When tetragonal ZnCuAgGeTe4 (I-4) is calculated with PET-MAD-S 1.6 (machine-learned potential), the atomic volume is 29 Å³ per atom.
We ran SCAN+rVV10 on monoclinic Nb2PdS4Se2 (C2/m) and found that its atomic volume is 20 Å³ per atom.
We ran PET-OMAD-S (machine-learned potential) on tetragonal Pd2PtTi (P4/mmm) and found that its atomic volume is 15 Å³ per atom.
When Pb3Sn3Se2Te4 (C2/m) (+1.5% biaxial strain in the (010) plane) is calculated with DFT (r2SCAN), the atomic volume is 33 Å³ per atom.
We ran optB88-vdW on tetragonal Cu2HOCl (P4mm) and found that its atomic volume is 13 Å³ per atom.
When CdMg3S4 (Pmm2) is calculated with AM05, the atomic volume is 24 Å³ per atom.
When trigonal GaInSr (P3m1) is calculated with DFT-PBEsol, the atomic volume is 27 Å³ per atom.
When hexagonal Ru3Ta4 (P6/mmm) is calculated with DFT (r2SCAN), the atomic volume is 16 Å³ per atom.
We ran rVV10 on orthorhombic ScGeSe3 (Cmc2_1) (+1% biaxial strain in the (010) plane) and found that its atomic volume is 25 Å³ per atom.
We ran DFT-PBEsol on hexagonal Ni2W (P6/mmm) and found that its atomic volume is 12 Å³ per atom.
Experimentally, unstrained TaC (Fm-3m) has a volume of 11.04 Å³/atom (diffraction). We ran HSEsol on rock salt TaC (+4.5% uniaxial strain along [110]) and found that its atomic volume is 11 Å³ per atom.
We ran hybrid DFT (HSE06) on trigonal SnZr2Pb3O9 (P3m1) and found that its atomic volume is 14 Å³ per atom.
We ran MACE-MPA-0 (machine-learned potential) on tetragonal AgTi2 (I4/mmm) (-1% uniaxial strain along [100]) and found that its atomic volume is 17 Å³ per atom.
We ran r²SCAN+rVV10 on LuZnNO (P4/mmm) and found that its atomic volume is 12 Å³ per atom.
When AlGeS (R-3m) is calculated with rev-vdW-DF2, the atomic volume is 22 Å³ per atom.
When La2PdIrGa4 (Amm2) is calculated with DFT (r2SCAN), the atomic volume is 21 Å³ per atom.